{"compound": "CuLi3S2", "space_group": "Ibam", "method": "r2SCAN", "cell volume per atom [A^3/atom]": 16.0}
{"compound": "WNi2Ir", "space_group": "I4/mmm", "method": "r2SCAN", "cell volume per atom [A^3/atom]": 12.7}
{"compound": "ScNiP", "space_group": "P-62m", "method": "PBE", "cell volume per atom [A^3/atom]": 14.1}
{"compound": "IPZn2", "space_group": "I-42d", "method": "HSEsol", "cell volume per atom [A^3/atom]": 25.2}
{"compound": "ZnAl2O4 spinel", "space_group": "Fd-3m", "method": "PBE", "cell volume per atom [A^3/atom]": 9.8, "experimental value": "volume 9.44 Å³/atom (diffraction)"}
{"compound": "LuPPd", "space_group": "Pnma", "method": "r2SCAN", "cell volume per atom [A^3/atom]": 17.0}
{"compound": "CsNaP3", "space_group": "Fmmm", "method": "HSEsol", "cell volume per atom [A^3/atom]": 25.8}
{"compound": "Br5LaSn", "space_group": "Amm2", "method": "optB86b-vdW", "cell volume per atom [A^3/atom]": 32.6}
{"compound": "AlF6KLi2", "space_group": "P6_3/m", "method": "r2SCAN", "cell volume per atom [A^3/atom]": 13.0}
{"compound": "NiO4Ta", "space_group": "P2_1/c", "method": "r²SCAN+U", "cell volume per atom [A^3/atom]": 10.8}
{"compound": "AlCuP4Si2", "space_group": "I-4", "system": "spin-unpolarized", "method": "r2SCAN", "cell volume per atom [A^3/atom]": 18.5}
{"compound": "AgAlCl4", "space_group": "I-4", "method": "r²SCAN+rVV10", "cell volume per atom [A^3/atom]": 26.6}
{"compound": "Be15Cu2Sc2", "space_group": "C2/m", "method": "PBE", "cell volume per atom [A^3/atom]": 9.9}
{"compound": "AgKO2", "space_group": "C2/m", "method": "r²SCAN+rVV10", "cell volume per atom [A^3/atom]": 15.7}
{"compound": "RbSbO2", "space_group": "C2/c", "method": "r²SCAN+rVV10", "cell volume per atom [A^3/atom]": 20.2}
{"compound": "Ca2YMoO6", "space_group": "P21/c", "method": "r²SCAN+U", "cell volume per atom [A^3/atom]": 12.9}
{"compound": "As2LiTe2Ti3", "space_group": "R-3m", "method": "r²SCAN+rVV10", "cell volume per atom [A^3/atom]": 19.8}
{"compound": "Sr2ScO3Cl", "space_group": "P4/nmm", "method": "r²SCAN+rVV10", "cell volume per atom [A^3/atom]": 16.6}
{"compound": "Gd4TeSeS4", "space_group": "P2/m", "method": "r²SCAN+D3", "cell volume per atom [A^3/atom]": 25.8}
{"compound": "Sc3Pt4Al", "space_group": "P63/mmc", "method": "PBE", "cell volume per atom [A^3/atom]": 19.4}
{"compound": "As3KMg2Mn2", "space_group": "P4mm", "method": "r2SCAN", "cell volume per atom [A^3/atom]": 23.8}
{"compound": "GaPa2Ru3", "space_group": "R-3m", "method": "r2SCAN", "cell volume per atom [A^3/atom]": 17.5}
{"compound": "ReW", "space_group": "Pm-3m", "method": "r2SCAN", "cell volume per atom [A^3/atom]": 15.3}
{"compound": "GeSi4", "space_group": "I41/a", "method": "r2SCAN", "cell volume per atom [A^3/atom]": 20.6}
{"compound": "Cs2CeCl6", "space_group": "Fm-3m", "method": "r²SCAN+rVV10", "cell volume per atom [A^3/atom]": 32.2, "experimental value": "Cs2CeCl6 (P-3m1): volume 32.48 Å³/atom (diffraction)"}
{"compound": "MoNb4Os3", "space_group": "Im-3m", "method": "PBE", "cell volume per atom [A^3/atom]": 16.3}
{"compound": "AlBeU", "space_group": "C2/m", "system": "spin-unpolarized", "method": "r2SCAN", "cell volume per atom [A^3/atom]": 16.1}
{"compound": "Al2AsY", "space_group": "P4/mmm", "method": "r2SCAN", "cell volume per atom [A^3/atom]": 20.1}
{"compound": "Co5Be4As", "space_group": "R-3m", "method": "r2SCAN", "cell volume per atom [A^3/atom]": 9.2}
{"compound": "F12Fe2Mn3", "space_group": "P2/c", "method": "r²SCAN+U", "cell volume per atom [A^3/atom]": 12.5}
{"compound": "ClMn2N", "space_group": "P-3m1", "method": "r²SCAN+U+rVV10", "cell volume per atom [A^3/atom]": 16.9}
{"compound": "AcF3", "space_group": "P63/mmc", "method": "r2SCAN", "cell volume per atom [A^3/atom]": 15.2}